crystal & symmetry & system & theory & remark & result & experiment \\
\hline
SnBr2 & Pmn21 & - & r²SCAN+rVV10 & - & density 4.56 g/cm³; energy above competing phases 47 meV/atom; cohesive energy 2.93 eV/atom & SnBr2 (Pnma): density = 4.92 g/cm³, cohesive energy = 193 kcal/mol (298 K) \\
LiCu3HfS4 & P-43m & - & HSE06 & - & volume 19.8 Å³/atom & - \\
AsF5 & I4/m & - & r²SCAN+rVV10 & - & energy of formation -2.22 eV/atom & - \\
D019 Fe$_{3}$Ga & - & - & r²SCAN & - & largest atomic moment 2.61 μB; magnetisation 1.76 T; size of the spin polarisation at Fermi level 22 %; lead of parallel spins over the best other order 61 meV per magnetic atom & Fe3Ga (Fm-3m): ordered moment = 1.5 μB (for Fe, 298 K, site A) \\
Ac5SbSe4 & C2/m & - & r²SCAN+rVV10 & - & volume 32.6 Å³/atom & - \\
hexagonal CoZrNb$_{2}$S$_{6}$ & #182 & - & r²SCAN & - & largest atomic moment 2.05 μB; magnetisation 0.09 T; size of the spin polarisation at Fermi level 42 %; lead of parallel spins over the best other order 30 meV per magnetic atom & - \\
hexagonal KRh$_{3}$Pb$_{2}$ & #191 & - & r²SCAN & - & energy of formation 0.01 eV/atom & - \\
Mg3Hf2Nb2S8 & Cm & - & HSE06 & - & calculated least direct gap 1.01 eV & - \\
tetragonal Cs$_{2}$NbSCl$_{5}$ & #107 & - & PBE & - & net moment 0.00 μB/atom & - \\
tetragonal SrSm$_{2}$BeO$_{5}$ & #140 & - & r²SCAN & - & energy of formation -3.41 eV/atom & - \\
rhombohedral La$_{2}$Mg$_{3}$Al & #166 & - & r²SCAN & - & volume 26.4 Å³/atom & - \\
tetragonal Fe$_{2}$O(PO$_{4}$) & #109 & element: Fe & PBEsol+U+V (U and V by linear response) & - & largest moment of an atom by PBEsol+U+V 3.95 μB & - \\
rhombohedral Bi$_{2}$Ge$_{5}$As$_{2}$Te$_{11}$ & #160 & - & r²SCAN+rVV10 & - & energy of formation -0.07 eV/atom & - \\
orthorhombic Ce$_{2}$Al$_{3}$Sn$_{3}$ & #47 & - & r²SCAN & - & largest atomic moment 0.81 μB; magnetisation 0.00 T; size of the spin polarisation at Fermi level 0.0 %; lead of parallel spins over the best other order -15 meV per magnetic atom & - \\
cubic Cs$_{3}$CuF$_{6}$ & #225 & - & PBE & - & largest atomic moment 1.10 μB; magnetisation 0.00 T; lead of parallel spins over the best other order -6.1 meV per magnetic atom & - \\
rhombohedral RbPt$_{2}$Se$_{3}$ & #166 & - & G0W0 from r²SCAN & - & least direct gap by G0W0 from r2SCAN 1.74 eV; excess of the least direct gap over the band gap by G0W0 from r2SCAN 0.00 eV & - \\
L12 LaPb$_{3}$ & - & - & r²SCAN & - & density 10.42 g/cm³; energy above competing phases -16 meV/atom; states at Fermi level 0.66 per eV per atom & - \\
orthorhombic RbRa$_{2}$Ta$_{3}$O$_{10}$ & #38 & - & r²SCAN, harmonic & - & lowest optical phonon at Γ (negative if imaginary) by r2SCAN 35 cm⁻¹; highest phonon at Γ without the LO shift by r2SCAN 905 cm⁻¹; lowest phonon among the waves that double the cell (negative if imaginary) by r2SCAN 16 cm⁻¹; most imaginary phonon (negative, or 0 if there is none) by r2SCAN 0 cm⁻¹; top of the phonon spectrum by r2SCAN 929 cm⁻¹; mean phonon frequency by r2SCAN 308 cm⁻¹ & - \\
rhombohedral Ti$_{2}$Fe$_{4}$SnSb & #166 & - & r²SCAN & - & net moment 0.00 μB/atom & - \\
cubic dititanium carbide & - & - & r²SCAN & - & energy of formation -0.75 eV/atom & - \\
Tb2Ni2Al & Immm & - & r²SCAN & - & energy of formation -0.54 eV/atom & - \\
monoclinic NaCuMnO$_{4}$ & #12 & - & r²SCAN+U & the magnetic order is undecided & net moment 0.14 μB/atom & - \\
orthorhombic dicalcium cuprate (Ca$_{2}$CuO$_{3}$) & #47 & - & r²SCAN & - & volume 12.5 Å³/atom & Ca2CuO3 (Immm): volume = 12.56 Å³/atom (diffraction) \\
c-titanium disulfide & - & - & PBE & - & net moment 0.00 μB/atom & - \\
rhombohedral Li$_{8}$SnSi & #166 & - & r²SCAN & - & net moment 0.00 μB/atom & - \\
tetragonal LaPd$_{5}$Au$_{2}$ & #123 & - & r²SCAN & - & net moment 0.00 μB/atom & - \\
hexagonal CsTaS$_{3}$ & #186 & - & PBE & - & net moment 0.00 μB/atom & - \\
trigonal ZrTi$_{2}$S$_{6}$ & #162 & - & HSE06 & - & calculated band gap 1.06 eV & - \\
Cu3MgMn4O12 & Im-3 & - & PBE & - & volume 9.3 Å³/atom & - \\
tetragonal Cs$_{3}$K$_{2}$Ni$_{3}$F$_{11}$ & #99 & - & r²SCAN+U & - & net moment 0.00 μB/atom & - \\
triclinic Pt$_{5}$C$_{2}$O$_{2}$Cl$_{10}$ & #1 & - & r²SCAN+D4 & - & calculated band gap 1.50 eV & - \\
CuB2PS6 & C2 & - & HSEsol & - & energy of formation -0.35 eV/atom & - \\